{"formula": "Cu2InScO4", "sg": "P-3m1, No. 164", "xc": "PBE", "cell length a [Å]": 3.302, "unit cell dimension c [Å]": 11.59, "mass per unit volume [g/cc]": 5.326, "mean distance to the closest neighbouring atom [Å]": 1.927, "minimum distance between any two atoms [Å]": 1.838}
{"formula": "ordered W0.5Mo0.5Si2", "sg": "C2/m, No. 12", "xc": "PBE", "cell length a [Å]": 8.504, "lattice constant b [Å]": 3.224, "unit cell dimension c [Å]": 12.47, "mass per unit volume [g/cc]": 7.961, "mean distance to the closest neighbouring atom [Å]": 2.607, "conventional-cell β [degrees]": 106.9}
{"formula": "Ag3Sb", "sg": "Pmm2", "xc": "r2SCAN", "cell length a [Å]": 3.185, "lattice constant b [Å]": 4.719, "unit cell dimension c [Å]": 5.241, "observed": "a = 2.979, b = 4.813, c = 5.215 Å (diffraction, on the paper's own axes)"}
{"formula": "CaAl2Si2", "sg": "P-3m1", "xc": "PBEsol", "cell length a [Å]": 4.133, "unit cell dimension c [Å]": 6.994, "mass per unit volume [g/cc]": 2.410, "mean distance to the closest neighbouring atom [Å]": 2.604, "minimum distance between any two atoms [Å]": 2.503, "observed": "a = 4.137, c = 7.131 Å (trigonal CaAl2Si2-type, 298 K, single crystal X-ray diffraction)"}
{"formula": "Si5C3Ge2", "sg": "C2", "xc": "PBEsol", "cell length a [Å]": 10.59, "lattice constant b [Å]": 4.826, "unit cell dimension c [Å]": 7.549, "mass per unit volume [g/cc]": 3.844, "mean distance to the closest neighbouring atom [Å]": 2.011, "conventional-cell β [degrees]": 133.9}
{"formula": "CaBe2Ge2", "sg": "P4/nmm", "case": "Ga substituting for Ge (4-fold site), 12.5% Ga", "xc": "PBE", "cell length a [Å]": 4.008, "unit cell dimension c [Å]": 9.939, "avg. dopant–NN distance (4 neighbors) [Å]": 2.421, "relative change in mean atomic volume [%]": -0.488}
{"formula": "WSSe", "sg": "P-3m1, No. 164", "xc": "r2SCAN+D3(BJ)", "cell length a [Å]": 3.233, "unit cell dimension c [Å]": 12.75, "mass per unit volume [g/cc]": 8.489, "mean distance to the closest neighbouring atom [Å]": 2.449, "mean interlayer spacing ⟨d⟩ [Å]": 6.373}
{"formula": "ordered Al0.75In0.25N", "sg": "Pm-3m, No. 221", "case": "C atom occupying a N lattice site (C(N)) (next to 6 Al), 12.5% C", "xc": "LDA", "cell length a [Å]": 4.239, "avg. dopant–NN distance (6 neighbors) [Å]": 2.102, "relative change in mean atomic volume [%]": 1.098}
{"formula": "Nb2Cr2CN", "sg": "P4mm, No. 99", "xc": "r2SCAN", "cell length a [Å]": 3.046, "unit cell dimension c [Å]": 7.298, "mass per unit volume [g/cc]": 7.743, "mean distance to the closest neighbouring atom [Å]": 2.070, "minimum distance between any two atoms [Å]": 2.008}
{"formula": "chalcopyrite MgGeP2", "xc": "r2SCAN", "cell length a [Å]": 5.759, "unit cell dimension c [Å]": 10.61}
{"formula": "ordered Zr0.5Ti0.5O2", "sg": "P2_1, No. 4", "xc": "PBE", "cell length a [Å]": 5.021, "lattice constant b [Å]": 5.083, "unit cell dimension c [Å]": 5.207, "mass per unit volume [g/cc]": 5.145, "mean distance to the closest neighbouring atom [Å]": 1.993, "conventional-cell β [degrees]": 99.45, "observed": "Zr0.5Ti0.5O2 (orthorhombic, Pbcn): density 5.06 g/cm³"}
{"formula": "Pb3SnS4", "sg": "P4/mmm, No. 123", "case": "I atom occupying a S lattice site (I(S)) (next to 6 Pb), 25% I", "xc": "PBE", "cell length a [Å]": 4.402, "unit cell dimension c [Å]": 12.38, "avg. dopant–NN distance (6 neighbors) [Å]": 3.215, "relative change in mean atomic volume [%]": 12.68}
{"formula": "half-Heusler ScPtSb", "case": "Au atom occupying a Pt lattice site (Au(Pt)), 1 in 8", "xc": "r2SCAN", "cell length a [Å]": 6.379, "avg. dopant–NN distance (8 neighbors) [Å]": 2.810, "relative change in mean atomic volume [%]": 1.090}
{"formula": "BaSrIn2O5", "sg": "Cc, No. 9", "case": "Pb atom occupying a Ba lattice site (Pb(Ba)), 1 in 4", "xc": "PBE", "cell length a [Å]": 17.29, "lattice constant b [Å]": 6.180, "unit cell dimension c [Å]": 5.978, "avg. dopant–NN distance (8 neighbors) [Å]": 2.803, "relative change in mean atomic volume [%]": -0.436}
{"formula": "Ba3Ac", "sg": "P6_3/mmc, No. 194", "case": "Sr atom occupying a Ba lattice site (Sr(Ba)), 1 in 18", "xc": "r2SCAN", "cell length a [Å]": 8.731, "unit cell dimension c [Å]": 7.010, "avg. dopant–NN distance (12 neighbors) [Å]": 4.321, "relative change in mean atomic volume [%]": -0.581}
{"formula": "ordered K2Se0.5Te0.5", "sg": "R-3m, No. 166", "case": "I atom occupying a Se lattice site (I(Se)), 14.3% I", "xc": "PBEsol", "cell length a [Å]": 5.601, "unit cell dimension c [Å]": 27.29, "avg. dopant–NN distance (8 neighbors) [Å]": 3.620, "relative change in mean atomic volume [%]": 2.901}
{"formula": "cubic Laves phase NbCr2", "case": "W atom occupying a Nb lattice site (W(Nb)), 1 in 8", "xc": "PBEsol", "cell length a [Å]": 6.852, "avg. dopant–NN distance (16 neighbors) [Å]": 2.861, "relative change in mean atomic volume [%]": -0.737}
{"formula": "ordered Si2Ge0.5Sn0.5C", "sg": "Cm, No. 8", "xc": "PBE", "cell length a [Å]": 6.269, "lattice constant b [Å]": 3.619, "unit cell dimension c [Å]": 12.12, "mass per unit volume [g/cc]": 3.958, "mean distance to the closest neighbouring atom [Å]": 2.092, "mean separation ⟨d⟩ between germanium and its 4 closest neighbors [Å]": 2.245}
{"formula": "PtSeTe", "sg": "Cm, No. 8", "case": "Br atom occupying a Se lattice site (Br(Se)) (site 2 of 3), 1 in 9", "xc": "PBEsol", "cell length a [Å]": 12.11, "lattice constant b [Å]": 3.923, "unit cell dimension c [Å]": 8.490, "avg. dopant–NN distance (3 neighbors) [Å]": 2.707, "relative change in mean atomic volume [%]": 0.933}
{"formula": "Ge2N2O", "sg": "Imm2, No. 44", "xc": "PBE", "cell length a [Å]": 3.110, "lattice constant b [Å]": 9.349, "unit cell dimension c [Å]": 4.929, "mass per unit volume [g/cc]": 4.386, "mean distance to the closest neighbouring atom [Å]": 1.819, "minimum distance between any two atoms [Å]": 1.794}
{"formula": "TiSb2", "sg": "I4/mcm, No. 140", "xc": "r2SCAN", "cell length a [Å]": 6.700, "unit cell dimension c [Å]": 5.801, "observed": "a = 6.653 Å (Al2Cu type (C16))"}
{"formula": "ordered Sn0.25Ge0.125Si0.625", "sg": "Cmm2, No. 35", "case": "As atom occupying a Si lattice site (As(Si)) (site 3 of 3), 1 in 20", "xc": "PBEsol", "cell length a [Å]": 8.064, "lattice constant b [Å]": 8.178, "unit cell dimension c [Å]": 5.750, "avg. dopant–NN distance (4 neighbors) [Å]": 2.564, "relative change in mean atomic volume [%]": 0.487}
{"formula": "ordered W0.5Mo0.5S1.5Te0.5", "sg": "P-6m2, No. 187", "xc": "PBE+D3(BJ)", "cell length a [Å]": 3.226, "unit cell dimension c [Å]": 25.08}
{"formula": "AlOF", "sg": "Pmmn, No. 59", "xc": "PBE+D3(BJ)", "cell length a [Å]": 2.865, "lattice constant b [Å]": 3.674, "unit cell dimension c [Å]": 5.721, "mass per unit volume [g/cc]": 3.418, "mean distance to the closest neighbouring atom [Å]": 1.857, "mean interlayer spacing ⟨d⟩ [Å]": 5.721}
{"formula": "Si2CO6", "sg": "C2", "xc": "PBEsol", "cell length a [Å]": 7.562, "lattice constant b [Å]": 4.834, "unit cell dimension c [Å]": 5.084, "conventional-cell β [degrees]": 91.12}
{"formula": "Ti3Se4", "sg": "P6_3/m, No. 176", "case": "S atom occupying a Se lattice site (S(Se)) (4-fold site), 1 in 16", "xc": "PBEsol", "cell length a [Å]": 9.762, "unit cell dimension c [Å]": 3.495, "avg. dopant–NN distance (4 neighbors) [Å]": 2.438, "relative change in mean atomic volume [%]": -0.650}
{"formula": "V2CN", "sg": "P4/mmm, No. 123", "xc": "PBE", "cell length a [Å]": 2.922, "unit cell dimension c [Å]": 4.148}
{"formula": "manganite (HMnO2)", "case": "Zn atom occupying a Mn lattice site (Zn(Mn)), 12.5% Zn", "xc": "PBEsol", "remark": "not the ground state", "cell length a [Å]": 5.246, "lattice constant b [Å]": 5.028, "unit cell dimension c [Å]": 5.241, "avg. dopant–NN distance (6 neighbors) [Å]": 2.096, "relative change in mean atomic volume [%]": -2.504}
{"formula": "ordered AlTe0.5Se0.5", "sg": "R3m, No. 160", "xc": "PBE+D3(BJ)", "cell length a [Å]": 3.901, "unit cell dimension c [Å]": 24.92, "mass per unit volume [g/cc]": 3.953, "mean distance to the closest neighbouring atom [Å]": 2.549, "mean interlayer spacing ⟨d⟩ [Å]": 8.306}
{"formula": "ordered Mg0.5Zn0.5O", "sg": "Cm, No. 8", "xc": "PBEsol", "cell length a [Å]": 16.87, "lattice constant b [Å]": 3.268, "unit cell dimension c [Å]": 5.165}
{"formula": "ordered In0.75Ga0.25N", "sg": "Pm, No. 6", "xc": "PBEsol", "cell length a [Å]": 8.169, "lattice constant b [Å]": 3.436, "unit cell dimension c [Å]": 8.212, "mass per unit volume [g/cc]": 6.790, "mean distance to the closest neighbouring atom [Å]": 2.061, "conventional-cell β [degrees]": 93.99}
{"formula": "ordered In0.5Al0.5Sb", "sg": "R3m, No. 160", "case": "Sn atom occupying a Sb lattice site (Sn(Sb)) (next to 3 Al and 1 In), 1 in 14", "xc": "PBEsol", "cell length a [Å]": 4.467, "unit cell dimension c [Å]": 22.10, "avg. dopant–NN distance (4 neighbors) [Å]": 2.690, "relative change in mean atomic volume [%]": -0.131}